Computed values

We ran TPSS on BCaRu2Zn2 (#123) and found that its calculated energy gap is 0.00 eV.
When GeSi5C6 (Pmm2) is calculated with DD-PBE0, the calculated energy gap is 2.17 eV.
We ran DFT (LDA) on V3C2 (R-3c) and found that its calculated energy gap is 0.00 eV.
We ran hybrid DFT (HSE06) on GdIr2Ga2 (I4/mmm) (-1% uniaxial strain along [001]) and found that its calculated energy gap is 0.00 eV.
We ran hybrid DFT (HSE06) on CdCu2SSe2SiTe (#8) and found that its calculated energy gap is 1.58 eV.
In the lab, B2Co2La (I4/mmm) at ambient pressure shows a band gap of 0 eV (metallic, no gap). We ran r2SCAN+SOC on B2Co2La (#139) (at 12 gigapascals) and found that its calculated energy gap is 0.00 eV.
We ran DD-r2SCANH on Be2Cd2ZnHgS6 (Cm) (+2.25% shear strain between [100] and [010]) and found that its calculated energy gap is 2.80 eV.
When Ag2GeSTe2 (#36) is calculated with HSEsol, the calculated energy gap is 0.69 eV.
We ran rSCAN on CsH2PdRb (#160) and found that its calculated energy gap is 2.09 eV.
When InSiTe3 (#162) is calculated with vdW-DF2, the calculated energy gap is 0.00 eV.
We ran DFT (r2SCAN) on Mg4ZnS3Se2 (R3m) and found that its calculated energy gap is 2.80 eV.
When CNV2 (#38) (using the Ta2CN cell parameters) is calculated with hybrid DFT (HSE06), the calculated energy gap is 0.00 eV.
When Cd3Mg2SSe4 (#160) (-1.5% isotropic strain within the (0001) plane) is calculated with hybrid DFT (HSE06), the calculated energy gap is 2.00 eV.
When NaSe2Tl (#160) (using the NaInSe2 cell parameters) is calculated with r2SCAN0, the calculated energy gap is 1.70 eV.
When BCuOSe (#9) (at 6 gigapascals) is calculated with DFT (r2SCAN), the calculated energy gap is 1.48 eV.
When Cu2Ga2STe3 (#5) (-1% isotropic strain within the (001) plane) is calculated with DSH+SOC, the calculated energy gap is 1.65 eV.
When inverse Heusler CoMn2Si is calculated with DFT (r2SCAN) (remark: doubtful), the calculated energy gap is 0.00 eV.
When Pb3Se2Te4Zn3 (#1) is calculated with hybrid DFT (HSE06), the calculated energy gap is 0.98 eV.
We ran r2SCAN+D4 on Hg4Mg2SSe5 (#8) and found that its calculated energy gap is 0.73 eV.
We ran DFT (PBEsol) on CaLa2Se3 (#164) and found that its calculated energy gap is 0.00 eV.
We ran r2SCAN+D3(BJ) on AgI5Li4 (#160) and found that its calculated energy gap is 3.06 eV.
We ran DFT (PBEsol) on Al5InP3Sb3 (#156) and found that its calculated energy gap is 0.00 eV.
When Ba2GaNbO6 (#225) is calculated with DFT (LDA), the calculated energy gap is 3.23 eV.
We ran hybrid DFT (HSE06) on HfHgS2 (#166) and found that its calculated energy gap is 0.34 eV.
In the lab, unstrained C (diamond, Fd-3m) shows a band gap of 5.3 eV (0 K). When C (Fd-3m) (-1% uniaxial strain along [110]) is calculated with hybrid DFT (HSE06), the calculated energy gap is 5.29 eV.
We ran GFN1-xTB (tight binding) on Nb2Mo2SSe7 (P3m1) (remark: doubtful: it relaxed to a cell whose proportions differ from the given one's by over 8%) and found that its calculated energy gap is 0.00 eV.
When AcLuO2Se (#12) is calculated with SG4, the calculated energy gap is 1.75 eV.
Experiment gives MgO3Zn2 (alloy, P63mc) a band gap of 3.99 eV (film, optical transmission). When MgO3Zn2 (#119) is calculated with rMGGAC, the calculated energy gap is 1.98 eV.
When thorium nitride bromide (#129) ((001) biaxial strain, ε∥ = -1.5%, ε⊥ = 0) is calculated with M05, the calculated energy gap is 4.72 eV.
We ran DFT (r2SCAN) on HgMn5S2Te4 (#156) (using the Cd5HgS2Te4 cell parameters) and found that its calculated energy gap is 0.33 eV.
When Al2PdPt3Zr2 (#156) is calculated with DFT (r2SCAN), the calculated energy gap is 0.00 eV.
We ran optB88-vdW on TaW4 (I4/m) and found that its calculated energy gap is 0.00 eV.